Calculated properties

Calculations on a Sr atom occupying a Sc lattice site (Sr_Sc) in ScIn2GaO6 (R3, #146) (substituted fraction x = 1/4) with DFT-PBE yield an a of 5.453 Å, a cell length c of 14.47 Å, an average of the 6 shortest interatomic distances from the doping site of 2.446 Å and a volume change per atom of 2.360 %.

With DFT (LDA), we obtain for TaGaAs(001) (C2, #5) (11.3 Å thin film) a D(E) averaged from about 0.2 eV below to about 0.2 eV above EF of 0.516 states/eV per atom.

With DFT-PBEsol, we obtain for a Cl atom occupying an O lattice site (Cl_O) in MgCr2O4 (magnesium chromite) (I41/amd, #141) (substituted fraction x = 1/16) (remark: doubtful) a net μ_spin per cell of 0.115 Bohr magnetons and a largest atomic spin magnetic moment of 2.408 Bohr magnetons.

Calculations on an O atom occupying a N lattice site (O_N) (site 5 of 6) in Sc3InGa2N6 (P3m1, #156) (substituted fraction x = 1/24) with DFT-PBEsol yield a substitution energy E_sub of -2.61 eV.

With EAM (force field), we obtain for Fe5Ni(010) (Cmmm, #65) (3.9 Å thin film) a surface energy γ of 1.62 J/m^2.

Calculations on the (0001) surface of hcp K (P63/mmc) (11.7 Å film) with PBE+D3(BJ) (remark: doubtful: it includes the strain energy of another functional's geometry) yield a surface energy γ of 0.14 J/m^2. In the lab, K (bcc, Im-3m) shows a mean surface energy of 0.149 J/m².

With DFT (r2SCAN), we obtain for ordered CdSe0.5Te0.5(11-20) (P3m1, #156) (4.5 Å thin film) a surface energy γ of 0.23 J/m^2.

With PBE+D3(BJ), we obtain for BiSbTe3 (C2/m) a mean atomic volume of 32.6 Å³ per atom.

With DFT-PBE, we obtain for SrGeMoO6(11-20) (P312, #149) (10.3 Å thin film) an E_vac − E_CBM of 4.92 eV.

Calculations on N substituting for O (next to 3 In and 1 Mg) in InGaMgO4 (R3m) (25% N) with PBE+rVV10L yield a net μ_spin per cell of 1 Bohr magnetons and a largest atomic spin magnetic moment of 0.610 Bohr magnetons.

Calculations on L12 Fe3Pd (Pm-3m) with EAM (force field) yield a mean atomic volume of 12.7 Å³ per atom. In experiments on Fe3Pd (Pm-3m), the volume is 13.91 Å³/atom (diffraction).

With HSE06@PBE, we obtain for a C atom occupying a N lattice site (C_N) in Sr2NCl (strontium nitride chloride) (R-3m, #166) (biaxial ε∥ = +1% on (0001), doping level 1/7) a computed E_gap (HOMO-LUMO) of 1.368 eV, a net μ_spin per cell of 1 Bohr magnetons and a largest atomic spin magnetic moment of 0.197 Bohr magnetons.

Calculations on a two-dimensional structure of 1T-platinum diselenide (5 ML) with PBE+D3(BJ) yield an E_vac − EF of 4.79 eV.

With DFT-PBE, we obtain for a Bi atom occupying a S lattice site (Bi_S) in a sheet of WSSe (substituted fraction x = 1/12) (remark: doubtful) a net μ_spin per cell of 1 Bohr magnetons.

Calculations on TlBiTe2 (thallium bismuth telluride) (R-3m, #166) with HSE06@PBE yield a computed band-gap energy of 0.49 eV.

Calculations on a neutral O interstitial in HfZr3O8 (I-42m) (24-atom cell) with PBEsol0 yield a computed widest band gap in the vicinity of the Fermi level of 6.441 eV and a computed E_gap (HOMO-LUMO) of 6.441 eV.

With AM05, we obtain for VIr3 (I4/mmm, #139) a D(E) averaged from about 0.4 eV below to about 0.4 eV above EF of 0.805 states/eV per atom.

Calculations on Na2Bi2SO3 (Imm2) with DFT-PBE yield a mean atomic volume of 20.6 Å³ per atom.

With DFT (LDA), we obtain for neutral antisite Sn on the Si sublattice (Sn_Si) (next to 3 C) in ordered SnSi1.5Ge0.5C2 (Cm, #8) (relative to the pure elements, supercell of 30 atoms) (remark: doubtful: it includes the strain energy of another functional's geometry) a defect formation energy of 0.23 eV.

Calculations on fcc silver with DFT (r2SCAN) (remark: doubtful) yield a D(E) averaged from about 0.4 eV below to about 0.4 eV above EF of 0.256 states/eV per atom.

With PET-OMat-S (machine-learned potential), we obtain for β-brass (CuZn) (Pm-3m, #221) an E_f of -0.09 eV per atom. Experiment gives it a formation enthalpy of -23 kJ/mol.

With DFT (LDA), we obtain for PtAu (R-3m) a D(E) averaged from about 0.4 eV below to about 0.4 eV above EF of 0.687 states/eV per atom.

Calculations on the (001) surface of TaW2 (Fmmm) (13.5 Å film) with rev-vdW-DF2 (remark: doubtful: it includes the strain energy of another functional's geometry) yield a surface energy γ of 3.48 J/m^2.

With DFT-PBE, we obtain for GaAlO3(0001) (R-3, #148) (8.9 Å thin film) a surface energy γ of 0.90 J/m^2.